{"compound": "LuCsS₂", "space_group": "#194", "method": "AM05", "V/N [A^3/atom]": 27}
{"compound": "ZnAg₅", "space_group": "#187", "method": "mBEEF", "V/N [A^3/atom]": 17}
{"compound": "PoAl₂S₄", "space_group": "#87", "method": "TM", "V/N [A^3/atom]": 23}
{"compound": "GaGeSb", "space_group": "#164", "method": "MS1", "V/N [A^3/atom]": 27}
{"compound": "TlYGeI₆", "space_group": "#149", "method": "SevenNet-l3i5 (machine-learned potential)", "V/N [A^3/atom]": 46}
{"compound": "Ga₂CuPt", "space_group": "#119", "method": "r2SCAN", "V/N [A^3/atom]": 14}
{"compound": "Al₄As₃Bi", "space_group": "#38", "method": "PET-OMAD-S (machine-learned potential)", "V/N [A^3/atom]": 25}
{"compound": "ZrYC₂", "space_group": "#123", "method": "r2SCAN", "V/N [A^3/atom]": 15}
{"compound": "Ga₄InAlP₄Sb₂", "space_group": "#5", "method": "vdW-DF3-opt1", "V/N [A^3/atom]": 24}
{"compound": "Al₂RhRu₂Ti", "space_group": "#99", "method": "revTPSS", "V/N [A^3/atom]": 14}
{"compound": "MgHg5S2Te4", "space_group": "P3m1", "system": "at 6 GPa", "method": "PBEsol", "V/N [A^3/atom]": 28}
{"compound": "AuLa₂O₂", "space_group": "#139", "method": "optB88-vdW", "V/N [A^3/atom]": 21}
{"compound": "B1 InP", "method": "PBEsol", "V/N [A^3/atom]": 20, "lab value": "InP (F-43m): volume 25.41 Å³/atom (diffraction)"}
{"compound": "Y4Sn2N", "space_group": "I4/mmm", "method": "PET-OMAD-S (machine-learned potential)", "V/N [A^3/atom]": 24}
{"compound": "CuPt-ordered InAlP2", "space_group": "R3m", "system": "-1% uniaxial strain along [0001]", "method": "PBEsol", "V/N [A^3/atom]": 23}
{"compound": "Al₃Zn₂NiY₃", "space_group": "#189", "method": "r2SCAN+rVV10", "V/N [A^3/atom]": 19}
{"compound": "RuMo₂TiN₄", "space_group": "#164", "method": "r2SCAN-L", "V/N [A^3/atom]": 10}
{"compound": "Cu₂RuV", "space_group": "#123", "method": "HSE06", "V/N [A^3/atom]": 12}
{"compound": "Nb₂Ba₂Se₂OF₂", "space_group": "#139", "method": "r2SCAN", "V/N [A^3/atom]": 20}
{"compound": "CaZnGa4O8", "space_group": "F-43m", "method": "GFN1-xTB (tight binding)", "V/N [A^3/atom]": 11}
{"compound": "ordered ZrZnAgIn₀.₅Al₀.₅", "space_group": "#115", "method": "PBEsol", "V/N [A^3/atom]": 18}
{"compound": "ordered PbSe₀.₂₅Te₀.₇₅", "space_group": "#123", "system": "-1.5% biaxial strain in the (110) plane", "method": "MACE-MPA-0 (machine-learned potential)", "V/N [A^3/atom]": 33}
{"compound": "F", "space_group": "#166", "system": "at 1.5 GPa", "method": "rVV10", "V/N [A^3/atom]": 12}
{"compound": "SnCuSr", "space_group": "#194", "method": "HSE06", "V/N [A^3/atom]": 28}